First-principles data

Ti2Co3Al [P4/mmm] by BLYP → magnetic moment 0.24 μB per atom
SnZrI5Cl [P1, triclinic] by r2SCAN → hole mass (harmonic mean over directions) 0.944 m_e, shear modulus (Hill average) 7.62 GPa, Young's modulus (Hill average) 19.00 GPa, highest zone-centre vibration of the computed cell 332.8 cm⁻¹, energy of mixing from SnZrCl6 and SnZrI6 in the R-3 structure 1.025 meV/atom, Poisson's ratio (Hill average) 0.247
hexagonal PdTe, +1.2% [1-100] uniaxial strain by PBEsol → density of states within about 0.2 eV of the Fermi level 0.509 states/eV per atom, mean Fermi velocity 5.860 10⁵ m/s, energy relative to the unstrained cell 0.600 meV/atom, uniaxial stress, positive in tension 0.777 GPa
chalcopyrite MgSiAs2 by PBEsol+D3(BJ)-ATM (remark: doubtful) → mean electronic relative permittivity 10.15, long-wavelength refractive index (mean over directions) 3.185
Y2In2Se5S [Cm, monoclinic], uniaxial strain ∥ [001]: -4.5%, transverse dimensions constant by rVV10 → lowest optical phonon at the zone centre (negative if imaginary) 27.48 cm⁻¹
SiC [Imm2, orthorhombic], +1.6% equibiaxial strain in (100), other strain components zero by HSE06 → calculated band gap 1.37 eV; vs experiment: unstrained SiC (4H, P63mc): band gap 3.29 eV
CuZr2N [R3m, rhombohedral] by r2SCAN → formation energy -0.90 eV per atom
Fe2PbO4 [Fd-3m, cubic] by WC (remark: not the ground state) → magnetic moment 1.28 μB per atom